First-principles data

Within DFT (PBE), Ag2TaNbS6 [Pmc21] is found to have a directional harmonic mean hole mass ⟨1/m$_h$*⟩⁻¹ of 1.112 m₀. Within r2SCAN meta-GGA, cubic titanium carbide (at 3 gigapascals) (remark: without LO-TO splitting) is found to have an ω$_{max}$(Γ) of 522 cm-1. Within MACE-MPA-0 (machine-learned potential), TiTa2NbO8 [Immm] (at 6 GPa) is found to have a V/N of 11 Å3/atom. Within DFT-LDA, C$_2$HfSi [P6$_3$mc] ((0001) plane strained biaxially by +1%) is found to have a V/N of 13 Å3/atom. titanium nitride ((110) biaxial strain, ε$_∥$ = +2%, ε$_⊥$ = 0) was studied in DFT-LDA, where its DOS near E$_F$ (about ±0.2 eV) equals 0.430 states/eV per atom and its mean Fermi velocity ⟨v$_F$⟩ equals 6.908 10⁵ m/s. GeRu$_2$ [P6$_3$/mmc] (at 4.5 gigapascals) was studied in r2SCAN meta-GGA, where its DOS near E$_F$ (about ±0.2 eV) equals 0.936 states/eV per atom, its spin polarization around the Fermi energy equals -50.96 % and its maximum local spin moment equals 1.133 Bohr magnetons. Within DFT (PBEsol), GeS [R3m] (+2% uniaxial strain along [0001]) is found to have a V/N of 20 Å3/atom. When unstrained GeS (Pnma) is measured, the volume is 20.48 Å³/atom (diffraction). Within MACE-MPA-0 (machine-learned potential), LaAlO3 [P3m1] is found to have a V/N of 13 Å3/atom. In the lab, LaAlO3 (Pm-3m) shows a volume of 11.08 Å³/atom (diffraction).